Computed values

* TaW₅Ti₂ (space group I4/mmm): HSE06 hybrid DFT calculated bandgap 0.00 eV
* Au4ZnGe2 (space group P4/mmm), on the lattice of Rh4ZnGe2: HSE06 hybrid DFT calculated bandgap 0.00 eV
* P₄SeTe₅ (space group C2/m): HSE06 hybrid DFT calculated bandgap 0.00 eV
* MnPd₂ (space group Immm): PBEsol+SOC (remark: not the ground state) calculated bandgap 0.00 eV
* AgCu₂AuSn₂ (space group I4mm): HISS+SOC calculated bandgap 0.00 eV
* La₄SnPb₃O₄ (space group I4mm): HSE12s+SOC calculated bandgap 0.00 eV
* NiBiIn₄ (space group P4/mmm): r2SCAN meta-GGA calculated bandgap 0.00 eV
* CuB₂O₄ (space group C2/c): PBEsol+SOC (remark: not the ground state) calculated bandgap 0.00 eV; vs measured: CuB2O4 (I-42d): optical gap 4.0 eV (roughly, the edge of charge-transfer absorption, at an unstated temperature)